## LiIn2SbTe2 (space group I-4m2)
PET-OMAD-S (machine-learned potential) results
cell volume per atom: 33.1 Å³/atom

## TiVSi (space group No. 129)
MACE-MPA-0 (machine-learned potential) results
cell volume per atom: 14.3 Å³/atom

## chalcopyrite CuGaS2 (space group I-42d), -1.5% biaxial strain in the (001) plane
HSE06 results
cell volume per atom: 18.7 Å³/atom
observed: unstrained CuGaS2 (I-42d): volume = 18.72 Å³/atom (diffraction)

## Sn₇C (space group No. 8)
PBEsol results
cell volume per atom: 28.6 Å³/atom

## LiNO₂ (space group No. 44)
LDA results
cell volume per atom: 9.4 Å³/atom

## ScInOSe2 (space group P4/nmm)
r2SCAN+D3(BJ)-ATM results
cell volume per atom: 20.2 Å³/atom

## YFe₂Ga₂C (space group No. 123), +1.5% biaxial strain in the (001) plane
PBEsol results
cell volume per atom: 13.5 Å³/atom

## In4AuSb5 (space group Imm2)
r²SCAN results
cell volume per atom: 34.0 Å³/atom

## PbGe (space group No. 44)
HSEsol results
cell volume per atom: 30.5 Å³/atom

## YPd2Sn (space group Fm-3m)
r2SCAN+SOC results
cell volume per atom: 19.2 Å³/atom
observed: volume = 18.81 Å³/atom (diffraction)

## SOI₂ (space group No. 11)
PBEsol+D3(BJ) results
cell volume per atom: 26.0 Å³/atom

## CaMgZn₂Bi₂N₆ (space group No. 1)
r2SCANh+SOC results
cell volume per atom: 14.8 Å³/atom